Simulation summary

Formula & Space group & Case & Theory & Remark & Result & experiment \\
\hline
ZrWS₄ & P6̄m2 & - & GFN1-xTB (tight binding) & doubtful: it relaxed to a cell whose proportions differ from the given one's by over 8% & elastic stiffness constant C33 78.67 GPa; elastic stiffness constant C44 9.02 GPa & - \\
Ni₄PtCoFe₄ & Pm & +1.5% biaxial strain in the (001) plane & MACE-MPA-0 (machine-learned potential) & - & mean atomic volume 12.2 Å^3/atom & - \\
GaS (gallium monosulfide) & - & isolated sheet & PET-OMAD-S (machine-learned potential) & - & average in-plane Young's modulus of the sheet 78.79 N/m & - \\
In4Sb3P & P-43m & - & revTPSS & doubtful: it includes the strain energy of another functional's geometry & formation energy per atom -0.03 eV/atom & - \\
MoWS₃Se & P3m1 & -1.5% biaxial strain in the (0001) plane & MACE-MPA-0+D3(BJ) (machine-learned potential) & - & E_strain 8.023 meV atom⁻¹; mean biaxial stress (tension positive) -4.807 GPa & - \\
AlGa₂PAs₂ & P3m1 & - & r²SCAN & - & m_e* 0.10 m_0 & - \\
Hf₂BiNaO₆ & P4/mmm & at 20 GPa & r²SCAN & - & volumetric change -8.729 % & - \\
MgGeN₂ (magnesium germanium nitride) & R3m & - & GGA-PBE & - & elastic stiffness constant C44 53.16 GPa & - \\
Cd3SSe2 & P-3m1 & at 3 GPa & GGA-PBEsol & - & mean atomic volume 20.6 Å^3/atom & - \\
CaSrSn2O6 & Amm2 & - & rigid-ion Morse (force field) & without LO-TO splitting & highest optical phonon frequency at Γ 781 1/cm & - \\
rock-salt TiN & Fm-3m & - & GGA-PBE & - & mean atomic volume 9.6 Å^3/atom & volume = 9.51 Å³/atom (diffraction) \\
ScCuRbN₂ & P4̄m2 & +3% uniaxial strain along [100], other dimensions held & GGA-PBE & - & mean nearest-neighbor separation 2.283 angstrom; shortest N nearest-neighbour distance 2.069 angstrom; longest N–X distance (X = first-shell neighbor) 2.171 angstrom & - \\
FeIr3Ni2Si3 & P3m1 & - & MACE-MPA-0 (machine-learned potential) & without LO-TO splitting & highest optical phonon frequency at Γ 378 1/cm & - \\
Cd5ZnS3Se3 & P3m1 & - & PET-OMat-S (machine-learned potential) & without LO-TO splitting & highest optical phonon frequency at Γ 297 1/cm & - \\
CdZnS2 & Pmn21 & - & HSE06@PBE & - & calculated energy gap 2.36 eV & - \\
ordered CdS₀.₅Se₀.₅ & P3m1 & -3% biaxial strain in the (0001) plane & Stillinger-Weber (force field) & - & mean atomic volume 25.1 Å^3/atom & - \\
Pb2CGe & P-4m2 & - & PBE+D3(BJ) & - & formation energy per atom 1.06 eV/atom & - \\
Cu₃Co & R3̄m & -4.5% biaxial strain in the (11-20) plane, other dimensions held & MACE-MPA-0 (machine-learned potential) & - & E_strain 56.67 meV atom⁻¹; mean biaxial stress (tension positive) -20.03 GPa & - \\
VNbO₅ & Cm & +2.4% biaxial strain in the (010) plane & optB88-vdW & - & mean atomic volume 13.7 Å^3/atom & - \\
GeBr₄ (tetrabromogermane) & P4̄3m & +3% biaxial strain in the (001) plane & rev-vdW-DF2 & doubtful & m_e* 0.54 m_0 & - \\
CdAs2 & I4122 & +3% biaxial strain in the (001) plane & CHGNet 0.3.0 (machine-learned potential) & - & mean atomic volume 26.9 Å^3/atom & - \\
Hf₃S₅Te & - & isolated sheet, +6% biaxial strain in its plane & HSE06@PBE & doubtful & CBM depth below vacuum 4.33 eV & - \\
CoMgO₂ & Pmn2₁ & - & PBEsol+U & not the ground state & magnetic moment 0.75 μ_B/atom & - \\
Pd₅Ca & P6/mmm & - & vdW-DF-cx & - & mean atomic volume 17.6 Å^3/atom & volume = 16.15 Å³/atom (diffraction) \\
α-cristobalite silicon(IV) oxide & P4₁2₁2 & -1% biaxial strain in the (100) plane & Tersoff (force field) & - & E_strain 0.934 meV atom⁻¹; mean biaxial stress (tension positive) -1.002 GPa & - \\
ordered Ge₀.₂₅Si₀.₇₅ & Fmm2 & -1.5% uniaxial strain along [001], other dimensions held & GGA-PBEsol & without LO-TO splitting & highest optical phonon frequency at Γ 508 1/cm & Ge0.25Si0.75 (diamond-type random alloy, Fd-3m): highest zone-centre phonon = 502 cm⁻¹ (film, 300 K, Raman scattering) \\
CuSbSe₂ (copper antimony diselenide) & P4mm & - & rev-vdW-DF2 & - & density of states within about 0.2 eV of the Fermi energy 0.241 states/eV per atom; Fermi-surface average of v_F 9.173 10⁵ m/s & - \\
In₆GaAs₅Sb₂ & R3m & - & PET-MAD-S 1.6 (machine-learned potential) & - & lowest optical phonon frequency at Γ (imaginary shown as negative) 22.87 1/cm & - \\
alpha-caesium lead chloride & - & - & GGA-PBEsol & - & G_H 10.01 GPa; Hill-averaged Young's modulus 26.51 GPa; elastic stiffness constant C11 59.34 GPa; elastic stiffness constant C12 8.06 GPa; elastic stiffness constant C44 4.68 GPa & shear modulus = 5.67 GPa (cubic perovskite, single crystal, 323 K, isotropic Hill average from single-crystal elastic constants, ultrasonic pulse), C44 = 5.04 GPa (by ultrasound) \\
MnCdO₂ & C2/m & - & GGA-PBE & - & largest local magnetic moment (spin contribution) 4.360 μ_B & - \\
GaBN₂ & P6̄2m & at 1 GPa & r²SCAN+rVV10 & - & mean atomic volume 11.0 Å^3/atom & - \\
Pb₂SeCTe₅ & P3m1 & - & rVV10 & - & volumetric mass density 6.977 g cm⁻³; mean nearest-neighbor separation 2.936 angstrom; lattice parameter a 4.230 angstrom; c lattice constant 17.56 angstrom; average first-shell bond length around the Pb site 3.227 angstrom & - \\